Calculated properties

Calculations on MoWC (Pca2₁) with r²SCAN+rVV10 yield a near-Fermi-level density of states (DOS, window half-width ≈ 0.4 eV) of 0.500 states/eV per atom.
Calculations on Al₂MgB₆ (P6/mmm) with PET-OMAD-S (machine-learned potential) (remark: without LO-TO splitting) yield an ω_max(Γ) of 918 cm-1.
With rev-vdW-DF2, we obtain for Ti₂CSb (P6₃/mmc) a formation enthalpy of -0.75 eV atom⁻¹.
Calculations on alpha-Pd₃Nb with DFT (PBEsol) yield a V/N of 15.0 A^3/atom. Experimentally, it has a volume of 15.01 Å³/atom (diffraction).
With DFT (PBEsol), we obtain for HfAu₃NaTe₄ (P4̄3m) (+2.4% biaxial strain in the (001) plane) a V/N of 30.7 A^3/atom.
Calculations on RuNiCu3Al5 (P4mm) with DFT (r2SCAN) yield a near-Fermi-level density of states (DOS, window half-width ≈ 0.2 eV) of 0.205 states/eV per atom, a Voigt–Reuss–Hill shear modulus of 86.24 GPa, a Young's modulus (Voigt–Reuss–Hill average) of 218.7 GPa, an elastic stiffness constant C11 of 232.4 GPa, an elastic stiffness constant C12 of 131.0 GPa and an elastic stiffness constant C13 of 115.5 GPa.
With DFT (PBEsol), we obtain for CsCr5Se8 (C2/m) a V/N of 21.3 A^3/atom.
With OFR2, we obtain for Al₃Ti₃CN₅ (P3m1) (remark: doubtful: it includes the strain energy of another functional's geometry) a formation enthalpy of -1.45 eV atom⁻¹.